With DFT (r2SCAN), we obtain for ordered BeZn₂STe₀.₅Se₁.₅ (C2) a volume per atom of 20.6 Å3/atom.
With MACE-MPA-0 (machine-learned potential), we obtain for SnZrSiGeO₇ (P1) a G_H of 49.62 GPa, an isotropic Young's modulus in the Voigt–Reuss–Hill (VRH) scheme of 127.4 GPa, a Poisson's ratio from the Hill-averaged bulk and shear moduli of 0.284, a longitudinal sound velocity v_l (polycrystalline) of 5.957 km s⁻¹, a transverse sound velocity v_t of the polycrystalline aggregate of 3.273 km s⁻¹ and a Debye temperature Θ_D from the average sound velocity of 453.1 K.
Calculations on Rb2Ag2TiSe4 (C222) with PET-MAD-S 1.6 (machine-learned potential) yield a volume per atom of 29.0 Å3/atom.
With DFT (PBEsol), we obtain for Li₂BeSnTe₄ (lithium beryllium tin telluride) (I4̄) a hole effective mass (harmonic mean over directions) of 0.421 m₀, a G_H of 12.74 GPa, an isotropic Young's modulus in the Voigt–Reuss–Hill (VRH) scheme of 33.44 GPa, a C11 of 40.81 GPa and a C12 of 20.24 GPa.
With DFT (r2SCAN), we obtain for MoPAs (Cmc2₁) a unit-cell parameter a of 3.203 angstrom, a unit-cell edge length b of 11.51 angstrom, a unit-cell parameter c of 5.154 angstrom, a ρ of 7.055 g/cc, a nearest-neighbor distance averaged over all atoms of 2.354 angstrom and a minimum distance from P to its nearest neighbors of 2.291 angstrom.
When FeSi (cubic, P213) at ambient pressure is measured, the band gap is 0.06 eV (single crystal, electrical resistivity). Calculations on CsCl-type FeSi (under 6 GPa pressure) with DFT (r2SCAN) yield a computed band-gap energy of 0.00 eV.
With hybrid DFT (HSE06), we obtain for Pd₅AgTe (palladium silver telluride) (P4/mmm) a ΔE_f of -0.33 eV/atom.
With hybrid DFT (HSE06), we obtain for CdMgPtSb (cadmium magnesium platinum antimonide) (F4̄3m) a ΔE_f of -0.19 eV/atom.
With optPBE-vdW, we obtain for ordered HgS₀.₅Se₀.₅ (P4̄m2) a highest zone-center phonon frequency of the computed cell of 235.7 cm⁻¹.
In experiments on BaO (Fm-3m), the band gap is 4.0 eV (rocksalt). With hybrid DFT (HSE06), we obtain for rock-salt BaO (Fm-3m) a computed band-gap energy of 3.32 eV.
Calculations on Ag₂CaPbBr₆ (silver calcium lead bromide) (R3) with DFT (r2SCAN) (remark: doubtful) yield a hole effective mass (harmonic mean over directions) of 1.085 m₀.
Calculations on LaPtP (lanthanum platinum phosphide) (P6̄m2) with DFT (r2SCAN) yield a volume per atom of 21.2 Å3/atom.